Calculated properties

tetragonal LaAgAsF (No. 129) was studied in r2SCAN meta-GGA, where its E_form equals -2.14 eV atom⁻¹.

Within HSE03, monoclinic Ba2Sr4N3H3 (No. 12) (under biaxial strain of +1.5% in the (010) plane, other dimensions fixed) (remark: doubtful) is found to have a directional harmonic mean hole mass ⟨1/mh*⟩⁻¹ of 1.882 m₀.

Within evGW0@PBEsol, La2ZnPtO6 (P21/c) is found to have a computed Eg of 3.38 eV.

Within HSE06 hybrid DFT, orthorhombic RuGa (No. 71) is found to have a volume per atom of 14.1 Å^3/atom. Experiment gives RuGa (Pm-3m) a volume of 13.64 Å³/atom (diffraction).

trigonal ordered Cd0.5Hg0.5S0.5Te0.5 (No. 156) was studied in DFT-LDA, where its bulk modulus equals 52 GPa.

Within r2SCAN+SOC, cubic BaFeO3 (Pm-3m) (-1.2% uniaxial strain along [001]) is found to have a magnetic moment per atom of 0.80 μB per atom. As measured, unstrained BaFeO3 (cubic perovskite, Pm-3m) has a saturation moment per atom of 0.7 μB (powder, in a saturating field, magnetisation).

orthorhombic Cd2GeO4 (No. 55) was studied in DFT (PBEsol), where its bulk modulus equals 166 GPa.

cubic Mg6BiSbN (No. 216) (under biaxial strain of +2% in the (001) plane) was studied in LAK, where its density of electronic states g(E) within roughly 0.2 eV on either side of the Fermi level equals 0.369 states/eV per atom.

orthorhombic UBC (No. 63) (under biaxial strain of +2.4% in the (001) plane) was studied in PET-OMat-S (machine-learned potential) (remark: without LO-TO splitting), where its maximum zone-center phonon frequency (no LO-TO splitting) equals 906 cm^-1.

Within r2SCAN+D3(BJ), monoclinic C2H8CdI2N4O2 (No. 14) is found to have an electron effective mass of 0.73 m₀.

Within DFT (PBEsol), cubic Be3HgS4 (No. 215) is found to have a mass density of 4.425 g/cm^3, an average nearest-neighbor distance of 2.184 Å, a lattice constant a of 5.112 Å and an avg. NN distance at the Hg site (4 neighbors) of 2.446 Å.

Within DFT (PBEsol), Sr3Mg2Ag2Bi4 (P-3m1) is found to have an arithmetic mean of the Voigt and Reuss shear moduli of 23.64 GPa, a Hill-averaged Young's modulus of 59.13 GPa, an elastic constant C11 of 84.88 GPa, an elastic constant C12 of 36.61 GPa, an elastic constant C13 of 20.18 GPa and an elastic constant C33 of 50.57 GPa.

orthorhombic Zr3SnSi (No. 65) was studied in TM, where its density of electronic states g(E) within roughly 0.2 eV on either side of the Fermi level equals 0.795 states/eV per atom.

Within DFT (PBEsol), AgNaIn2Te4 (I-42m) is found to have an E_form of -0.34 eV atom⁻¹.

Within TM, tetragonal Ca2MgPt4Ge3 (No. 115) (remark: doubtful: it includes the strain energy of another functional's geometry) is found to have an E_form of -0.76 eV atom⁻¹.

Within DFT (PBEsol), rhombohedral MgPb3SnSe5 (No. 160) is found to have a volume per atom of 26.4 Å^3/atom.